AlGa3In2Sb6 [P3m1], +0.5% biaxial strain in the (0001) plane by r2SCAN → volume 31.3 Å³/atom
AlO6Sr2Ta [P4/mmm], +0.75% biaxial strain in the (110) plane by r2SCAN → volume 12.2 Å³/atom
O5TaV [P2/m], at 2.5 GPa by MACE-MPA-0 (machine-learned potential) → volume 12.8 Å³/atom; vs observed: O5TaV (Pnma) at ambient pressure: volume 16.19 Å³/atom (diffraction)
Sr2HfTiO6 [P4/mmm], at 12 GPa by PBEsol → volume 12.1 Å³/atom
C4Ge3Pb7 [R3m], at 3 GPa by PET-OMAD-S (machine-learned potential) → volume 21.9 Å³/atom
AgPt [P3m1] by PBEsol → volume 15.6 Å³/atom
ordered Hf0.5Zr0.5 [P-6m2] by PBEsol → volume 22.2 Å³/atom
CoFeNb2O8 [Cm] by PBE+U → volume 11.5 Å³/atom
Nb2NiPtSi2 [P2_1/m] by PBEsol → volume 14.1 Å³/atom
2H-PbI2 [P-3m1], -2.4% biaxial strain in the (0001) plane by PBEsol+D3(BJ) → volume 37.4 Å³/atom; vs observed: unstrained PbI2 (P-3m1): volume 41.79 Å³/atom (diffraction)
NbN [I41md] by r2SCAN → volume 10.9 Å³/atom; vs observed: NbN (Fm-3m): volume 10.50 Å³/atom (diffraction)
Be3Cd3S5Se [P3m1], +1% uniaxial strain along [0001] by r2SCAN → volume 20.2 Å³/atom
ordered SrHf0.5Zr0.5O3 [P2_1/c], +2.4% biaxial strain in the (001) plane by PBE → volume 14.4 Å³/atom
β-N4Si3, -0.8% biaxial strain in the (0001) plane by PET-OMAD-S (machine-learned potential) → volume 10.4 Å³/atom; vs observed: unstrained N4Si3 (P63/m): volume 10.42 Å³/atom (diffraction)
GaHO2 [P2_13] by LDA (remark: doubtful) → volume 7.3 Å³/atom; vs observed: GaHO2 (Pnma): volume 8.22 Å³/atom (293 K, diffraction)
Pb2CGe [Pmn21] by PET-MAD-S 1.6 (machine-learned potential) → volume 24.8 Å³/atom